DFT results

Au3In4Sn2 (P-3m1) (P-3m1 order with 67% unlike pairs) was studied in r2SCAN, where its crystal density equals 9.797 g/cc, its avg. NN distance r_NN equals 2.860 angstrom, its length of lattice vector a equals 4.660 angstrom and its cell length c equals 11.60 angstrom.
rhombohedral AlCo2Rh (R-3m, no. 166) was studied in PBEsol (remark: doubtful), where its magnetic moment equals 0.6 μB per atom.
B1 PbSe (uniaxial strain ∥ [110]: +1.6%) was studied in PBEsol, where its ΔE vs. the undeformed cell equals 1.257 meV atom⁻¹ and its uniaxial stress (tension positive) equals 0.905 GPa.
Experiment gives unstrained SZn (F-43m) a highest zone-centre phonon of 276.9 cm⁻¹ (inelastic neutron scattering at room temperature). Within Stillinger-Weber (force field), sphalerite (SZn) (under biaxial strain of +2% in the (111) plane) (remark: without LO-TO splitting) is found to have a highest-frequency Γ mode without LO–TO splitting of 466 cm-1.
CrNiSe2 (P-3m1) (at 2.5 GPa) was studied in PBEsol, where its mean atomic volume equals 15 Å^3/atom.
trigonal MoSe4Sn (P3m1, no. 156) (same cell size and shape as SnMoS4) was studied in r2SCAN+rVV10, where its avg. NN distance r_NN equals 2.581 angstrom and its ⟨d⟩ from the Se site to its 3 NNs equals 2.582 angstrom.
trigonal BaO6Sb2 (P-31m, no. 162) (under biaxial strain of +1.2% in the (0001) plane) was studied in PBE0, where its theoretical E_g (direct) equals 5.060 eV.
cubic FeH6MgSr (F-43m, no. 216) was studied in MACE-MPA-0+D3(BJ) (machine-learned potential), where its arithmetic mean of the Voigt and Reuss shear moduli equals 28.13 GPa, its modulus of elasticity (Hill average) equals 73.95 GPa, its C11 equals 135.7 GPa, its C12 equals 31.87 GPa, its C44 equals 18.19 GPa and its Poisson's ratio (Voigt–Reuss–Hill average) equals 0.315.